{"formula": "V2Cr3", "sg": "I4/mmm", "xc": "r2SCAN meta-GGA", "unit-cell parameter a [Å]": 2.878, "c lattice constant [Å]": 14.46, "mass density [g cm⁻³]": 7.151, "mean NN distance [Å]": 2.471, "shortest bond length from Cr to its first coordination sphere [Å]": 2.440, "longest Cr–X distance (X = first-shell neighbor) [Å]": 2.530}
{"formula": "GaNSrZn", "sg": "P4/nmm", "xc": "r2SCAN meta-GGA", "atomic volume [A^3/atom]": 18.2}
{"formula": "KGaSe2", "sg": "I-42d", "xc": "DFT (PBEsol)", "ΔEf [eV atom⁻¹]": -0.90}
{"formula": "greenockite (cadmium sulphide)", "case": "-2.25% uniaxial strain along [1-100]", "xc": "DFT-LDA", "remark": "without LO-TO splitting", "highest-frequency Γ mode without LO–TO splitting [1/cm]": 315, "measured": "CdS (F-43m): highest zone-centre phonon 246 cm⁻¹ (film, 4.1 nm, 100 K, in situ resonant Raman)"}
{"formula": "PRuSe", "sg": "P2_1/c", "case": "at 12 GPa", "xc": "PET-MAD-S 1.6 (machine-learned potential)", "atomic volume [A^3/atom]": 15.4}
{"formula": "CaThI2Br4", "sg": "C2", "xc": "HSE06+D3(BJ)", "electron effective mass [m₀]": 0.76}
{"formula": "F6INa", "sg": "R-3", "xc": "PET-MAD-S 1.6+D3(BJ) (machine-learned potential)", "remark": "without LO-TO splitting", "highest-frequency Γ mode without LO–TO splitting [1/cm]": 574}
{"formula": "Cd3Co2Ni", "sg": "P4/mmm", "case": "on the lattice of NiCo2Al3", "xc": "r2SCAN meta-GGA", "density of states within about 0.2 eV of the Fermi energy [states/eV per atom]": 0.570, "spin polarization around the Fermi energy [%]": -30.28, "largest local spin magnetic moment μ_spin [μ_B]": 1.096}